compound  space group  system  method  remark  result  experiment
NbPtS4  C2/m, monoclinic  -  PBE+D3(BJ)  -  volume 18.8 Å3/atom  -
GaAl5PSb4As  Pm, monoclinic  -  PBE  -  electron effective mass 0.12 mₑ  -
BaPt5  P6/mmm, hexagonal  -1.5% biaxial strain in the (0001) plane  LAK  -  volume 20.1 Å3/atom  -
PtNi3Si4  Pmc21  +3% biaxial strain in the (001) plane, other dimensions held  PBE  -  average DOS within approximately ±0.4 eV of the Fermi level 0.340 states/eV per atom; average of the two in-plane principal stresses (tension taken as positive) 9.002 GPa  -
CsLiTa2O6  Pmm2, orthorhombic  -  SevenNet-0+D3(BJ) (machine-learned potential)  doubtful: it relaxed to a cell whose proportions differ from the given one's by over 8%  GH 23.15 GPa; Hill-averaged Young's modulus 55.92 GPa; isotropic Poisson ratio (VRH) 0.208; vL (polycrystal) 3.219 km/s; transverse sound velocity vt of the polycrystalline aggregate 1.955 km/s; ΘD (elastic) 253.2 K  -
V5Si3  P63/mcm, hexagonal  -  RPBE  doubtful: the average over energy may be far from the value at the Fermi level itself, and can even change the other way  average DOS within approximately ±0.4 eV of the Fermi level 0.911 states/eV per atom  -
WMoO6  P21/m, monoclinic  -3% uniaxial strain along [001]  HSE06@PBE  -  calculated minimum vertical band gap 3.601 eV  -
Zn2Sn2S3Se  Pm, monoclinic  -  rev-vdW-DF2  doubtful  average DOS within approximately ±0.2 eV of the Fermi level 0.076 states/eV per atom  -
rutile HfO2  -  -  r2SCAN  -  lowest zone-center optical phonon frequency (negative if imaginary) 99.79 cm-1  -
HfGeTi2O8  P2, monoclinic  -  r2SCAN  -  shortest bond length from Ge to its first coordination sphere 1.904 angstrom; largest Ge–ligand distance in the first coordination shell 1.914 angstrom  -
InScN2  P3m1, trigonal  on the lattice of InGaN2  PBEsol  -  mean nearest-neighbour distance 2.042 angstrom; ⟨dNN⟩ (Sc site, 4-fold coordination) 2.029 angstrom  -
In2AlP3  P3m1, trigonal  -  PBE  -  cell length a 4.100 angstrom; c 10.06 angstrom; density ρ 3.966 g cm⁻³; mean nearest-neighbour distance 2.472 angstrom; shortest bond length from In to its first coordination sphere 2.539 angstrom; largest In–ligand distance in the first coordination shell 2.583 angstrom  -
3C-SiC  F-43m, cubic  +1% biaxial strain in the (111) plane  GFN1-xTB (tight binding)  -  strain energy Es 3.406 meV per atom; average of the two in-plane principal stresses (tension taken as positive) 4.763 GPa  -
ZnSiN2  P3m1  +2.25% biaxial strain in the (0001) plane  PBE+D3  -  strain energy Es 11.74 meV per atom; average of the two in-plane principal stresses (tension taken as positive) 8.077 GPa  -
WO3  Pm-3m, cubic  +2% biaxial strain in the (110) plane  PBE0@PBE  -  calculated band gap Eg 2.71 eV  unstrained WO3 (P21/c): band gap 2.7 eV (indirect)
Ti6BSi2  P-62m, hexagonal  +4.5% shear strain between [1-100] and [0001]  PW91  -  calculated band gap Eg 0.00 eV  -
LiMnO2  P2/c, monoclinic  at 4 GPa  PBE  -  volume 9.0 Å3/atom  LiMnO2 (Pmmn) at ambient pressure: volume 9.23 Å³/atom (diffraction)
CoAl2  P-3m1, trigonal  -  EAM (force field)  without LO-TO splitting  highest optical phonon frequency at Γ 341 cm-1  -
BaNi2GeSn  I4mm, tetragonal  +3% uniaxial strain along [110]  PBE  -  average transverse strain -1.220 %  -
MgIn2GeO6  R3  -  HSE06@PBE  -  calculated minimum vertical band gap 3.674 eV  -
V3MoO6  R3  +2.4% uniaxial strain along [0001]  PET-OMat-S (machine-learned potential)  doubtful: it relaxed to a cell whose proportions differ from the given one's by over 8%  strain energy Es 3.261 meV per atom; uniaxial stress (tension positive) 4.012 GPa  -
SrAl6HfO12  C2, monoclinic  -1.5% biaxial strain in the (001) plane  SevenNet-l3i5+D3(BJ) (machine-learned potential)  -  volume 11.6 Å3/atom  -
TaNbCo6  P4/mmm, tetragonal  -  SevenNet-l3i5 (machine-learned potential)  -  GH 69.42 GPa; Hill-averaged Young's modulus 189.4 GPa; elastic modulus C11 303.9 GPa; elastic modulus C12 194.2 GPa; elastic modulus C13 196.3 GPa; elastic modulus C33 305.0 GPa  -
ScPb2BiO6  Fm-3m, cubic  -  SevenNet-0 (machine-learned potential)  -  lowest zone-center optical phonon frequency (negative if imaginary) -190.8 cm-1  -